With DFT (LDA), we obtain for In3AlAs2Sb2 (No. 35) a volume of 29.2 Å³/atom.
Calculations on BCl3 (P63/m) with r²SCAN+D3(BJ)-ATM yield a volume of 25.8 Å³/atom. In experiments on it, the volume is 26.21 Å³/atom (diffraction).
With EAM (force field), we obtain for Fe2NiPd (No. 65) a volume of 12.5 Å³/atom.
With MACE-MPA-0 (machine-learned potential), we obtain for ilmenite-type CaSnO3 (-1% uniaxial strain along [11-20]) a volume of 13.8 Å³/atom. Measurements on unstrained CaSnO3 (R-3) find a volume of 13.29 Å³/atom (diffraction).
With HSE03, we obtain for CoAlSi (P21/m) a volume of 13.3 Å³/atom.
Calculations on InGaNSb (No. 160) with PET-MAD-S 1.6 (machine-learned potential) (remark: doubtful: it relaxed to a cell whose proportions differ from the given one's by over 8%) yield a volume of 21.2 Å³/atom.
With DFT-HSE06, we obtain for InAl4P3As2 (No. 44) (-3.6% biaxial strain in the (001) plane) a volume of 21.5 Å³/atom.
Calculations on Fe5NiGa2 (I4/mmm) with r²SCAN+rVV10 yield a volume of 11.8 Å³/atom.